DFT results

We ran r²SCAN+U on Co₂Ni₂O₅ [C2/m, monoclinic] and found that its density is 5.85 g/cm³ and its energy above competing phases is 86 meV/atom.
When Mn₂NiF₆ [P-42₁m, tetragonal] is calculated with GGA-PBEsol, the net magnetic moment is 0.00 μB per atom.
When FeTiO₄H [Pc, monoclinic] is calculated with r²SCAN+U, the net magnetic moment is 0.00 μB per atom.
We ran r2SCAN meta-GGA on V₂FeSe₄ [I4₁md, tetragonal] and found that its formation energy is -0.78 eV per atom.
When HgCd3O4 [C2] is calculated with r2SCAN meta-GGA, the volume is 13.8 Å³ per atom.
In the lab, EuB4O7 (Pmn21) shows a volume of 8.41 Å³/atom (diffraction). We ran r2SCAN meta-GGA on EuB₄O₇ (europium(II) tetraborate) [Pmn2₁, orthorhombic] and found that its volume is 8.4 Å³ per atom.
We ran r2SCAN meta-GGA on CuKF₄ [P2₁/m, monoclinic] and found that its volume is 14.1 Å³ per atom.
We ran r2SCAN meta-GGA on tetragonal strontium tin oxide [I4/mcm, tetragonal] and found that its net magnetic moment is 0.00 μB per atom.
When Li4SrP2 [R-3m] is calculated with r2SCAN meta-GGA, the volume is 17.8 Å³ per atom.
When Zn₄RhK [P4/mmm, tetragonal] is calculated with r2SCAN meta-GGA, the formation energy is 0.01 eV per atom.
We ran r2SCAN meta-GGA on AuNiLa₂ [Amm2, orthorhombic] and found that its computed band gap is 0.00 eV.
When Ti₃K₂F₁₂ [I4mm, tetragonal] is calculated with r²SCAN+U, the net magnetic moment is 0.00 μB per atom.
When ScRbSiO₄ [R-3, rhombohedral] is calculated with r2SCAN meta-GGA, the computed band gap is 3.63 eV.
When ReCr₃ [Pm-3n, cubic] is calculated with GGA-PBE, the formation energy is 0.05 eV per atom.
When Y₃LaS₄ [I4/mmm, tetragonal] is calculated with r2SCAN meta-GGA, the net magnetic moment is 0.00 μB per atom.
When Ba4Zn2Fe2O9 [C2] is calculated with r2SCAN meta-GGA, the formation energy is -2.26 eV per atom.
We ran r²SCANh on anti-K2NiF4-type Ca₄P₂O and found that its volume is 21.6 Å³ per atom.
We ran HSE06 hybrid DFT on TlK₂Sb [P6₃/mmc, hexagonal] and found that its computed band gap is 0.00 eV.
We ran r2SCAN meta-GGA on BAs (boron monoarsenide) [P6₃mc, hexagonal] and found that its net magnetic moment is 0.00 μB per atom.
We ran GGA-PBE on CsCl-type RuV and found that its density is 9.28 g/cm³, its energy above competing phases is -12 meV/atom, its cohesive energy is 6.30 eV/atom and its states at Fermi level is 1.42 per eV per atom.
Experimentally, FeO (Fm-3m) has an ordered moment of 4.03 μB (for Fe, for the composition Fe₀.₉₉O, at 8 K, by neutron diffraction, on a powder). When FeO (iron monoxide) [C2/m, monoclinic] is calculated with r²SCAN+U, the largest atomic moment is 3.58 μB, the magnetisation is 0.05 T, the size of the spin polarisation at Fermi level is 83 % and the lead of parallel spins over the best other order is -33 meV per magnetic atom.
When MnPtF6 [Fm-3m] is calculated with r2SCAN meta-GGA, the largest atomic moment is 3.96 μB, the magnetisation is 0.00 T and the lead of parallel spins over the best other order is -37 meV per magnetic atom.
We ran r2SCAN meta-GGA on Ni₂ScB₂ [I4/mmm, tetragonal] and found that its volume is 10.1 Å³ per atom.
We ran r2SCAN meta-GGA on LiLuAu2Cl6 [P-1] and found that its net magnetic moment is 0.00 μB per atom.